At the r2SCAN+D4 level, chloromagnesite (magnesium dichloride) shows a V/N of 22.3 A^3/atom. In experiments on it, the volume is 21.88 Å³/atom (diffraction).
According to r2SCAN, TiNbGe in Ima2 has a V/N of 16.5 A^3/atom.
According to PET-OMat-S+D3(BJ) (machine-learned potential), KInS2 in I-4m2 has a V/N of 25.7 A^3/atom. In experiments on KInS2 (C2/c), the volume is 27.91 Å³/atom (diffraction).
According to rVV10, CoSiSO2 in Pmc21 (at 4 GPa) (remark: without LO-TO splitting) has a top zone-centre optical mode of 873 1/cm.
At the LDA level, K2MgH3F in Immm shows a V/N of 14.4 A^3/atom.
At the HSE06 level, La2SeSO6Cl2 in Pm (remark: doubtful: it includes the strain energy of another functional's geometry) shows a LaSeO3Cl–LaSO3Cl mixing energy (P21/m endmembers as reference) of 0.890 meV per atom.
According to vdW-DF2, IST in Immm has a V/N of 34.6 A^3/atom.
At the SevenNet-0 (machine-learned potential) level, CoNiCuAl3 in P3m1 shows a V/N of 12.2 A^3/atom.
At the r2SCAN+SOC level, Ba2ZrNbO6 in Fm-3m shows a V/N of 14.3 A^3/atom.
At the r2SCAN level, potassium azide in R-3m shows a V/N of 20.3 A^3/atom. As measured, KN3 (I4/mcm) has a volume of 16.62 Å³/atom (diffraction).
At the PBEsol level, Hf2TaSn in Cmcm shows a V/N of 20.0 A^3/atom.
At the r2SCAN level, Mg2W3O8 in P63mc (remark: doubtful: the cells may differ in a second way, such as a distortion that only some of them made, so their differences needn't come from the stated change) shows a formation energy from the elements of -2.38 eV/atom.
According to r2SCAN, AlB3As4 in R3m (pressurized to 20 GPa) has a frequency of the lowest Γ-point optical mode (negative values denote imaginary frequencies) of 57.07 1/cm.
At the r2SCAN level, Ru3Cu2Al5 in P4/mmm shows a bulk resistivity at room temperature of 12.0 μΩ-cm.
According to PBEsol, K2ThCu2S4 in C2/m (pressurized to 1.5 GPa) has a frequency of the lowest Γ-point optical mode (negative values denote imaginary frequencies) of 76.79 1/cm.
According to LDA, PtPd2In in P4/mmm has a formation energy from the elements of -0.44 eV/atom.
At the HSE06 level, chalcopyrite CdGeP2 in I-42d (-0.5% uniaxial strain along [001]) shows a lattice parameter along the a axis of 5.772 Å, a c lattice constant of 10.79 Å, a density of 4.566 g/cc, an average distance from each atom to its closest neighbor of 2.393 Å, a minimum first-shell distance around Cd of 2.567 Å and a first-shell Cd bond distance (max.) of 2.567 Å. Measurements on unstrained CdGeP2 (chalcopyrite, I-42d) find a = 5.741, c = 10.775 Å (298 K) and a density of 4.62 g/cm³ (from lattice constants).
According to PET-OMat-S (machine-learned potential), In7P5As2 in R3m has a formation energy from the elements of -0.23 eV/atom.
According to PET-OMat-S (machine-learned potential), HfZr2VN4 in P2/m has a formation energy from the elements of -1.58 eV/atom.
According to PBEsol, Ti5Cu3 in P-4m2 has a net magnetic moment μ of 0.10 Bohr magnetons per atom.
At the PBEsol level, ZnInGaTe4 in I-4 shows a hole eff. mass (directional harmonic avg.) of 0.166 m_0, a G_Hill of 18.94 GPa, a polycrystalline Young's modulus (Hill) of 47.62 GPa, a c11 of 49.04 GPa and a c12 of 26.32 GPa.
According to HSEsol, Ru5Pt3 in Amm2 has a near-Fermi-level density of states (DOS, window half-width ≈ 0.2 eV) of 0.893 states/eV per atom.
According to optB88-vdW+U, ilmenite-type MnNiO3 in R-3 (-3% (0001) biaxial strain, out-of-plane dimension fixed) has a computed band gap of 2.53 eV. Experiment gives MnNiO3 (rhombohedral, R-3) a band gap of 2.2 eV (nanostructure, UV-visible absorption).
At the r2SCAN level, LaZnSi in I41md shows a V/N of 22.5 A^3/atom.